Computed values

Compound  Symmetry  Theory  Cell volume per atom [Å^3/atom]  measured
TcCo3Si4  R3  r²SCAN  11.5  -
CdAu2Pd3  Cmmm  r²SCAN  16.4  -
Sc2CuAsS2  R3m  r²SCAN  18.9  -
YLi3Sb2  P-3m1  r2SCAN+rVV10  21.1  -
Ba2Ge4Te3Se7  F-43m  r2SCAN+rVV10  31.3  -
ScAu2LuS4  Pmc21  r2SCANh  21.7  -
Sr4Be2Al6O3(BO3)8  R32  r²SCAN  14.1  -
Ta6O  C2/m  r²SCAN  16.3  -
Hg2GaCl5  Cmme  r2SCAN+rVV10  33.0  -
TaKSb2O6  Pa-3  r2SCAN+U  17.0  -
zinc-blende InSb  F-43m  r²SCAN  35.2  volume = 33.98 Å³/atom (diffraction)
Be4GeTe5  P63mc  r2SCAN+rVV10  23.5  -
GaAgSi2As4  I-4  r²SCAN  22.3  -
Th4Sm2LaN7  P1  r²SCAN  17.1  -
Cu5ZnTi4Ta4O24  P222  r2SCAN+U  10.9  -
KSbO3  R-3  HSE  15.4  volume = 15.11 Å³/atom (diffraction)
CsMn2FeO6  C2/m  r2SCAN+U  15.7  -
InPS  Pnma  r2SCAN+rVV10  23.0  -
Nb3ScSe6  P6322  r2SCAN+rVV10  21.2  -
vaterite-type ErBO3  C2/c  r²SCAN  10.6  volume = 10.79 Å³/atom (293 K, diffraction)
AlInAu2Te4  I-4  r2SCAN+rVV10  31.1  -
ZnHgCu2Br6  C2  r2SCAN+rVV10  26.6  -
Mo2Ti3Ge3  P63/mcm  r²SCAN  15.8  -
IrAlSr2AsO3  P4/nmm  r²SCAN  15.0  -
LiIn2Ga4  Fmmm  r²SCAN  20.6  -
MoPb3O6  Pnma  HSE  19.2  -
CdZnSe2  P-4m2  r2SCAN+rVV10  25.3  -
Li3GeAs3Te7  R3  r²SCAN  26.9  -
AlNb4Ti  P4/mmm  LDA  16.6  -
Ba3Ta4O12  Im-3m  r²SCAN  13.9  -
BeP2  P21/c  r²SCAN  16.3  -
Heusler SnHfRu2  Fm-3m  r2SCAN+rVV10  16.2  -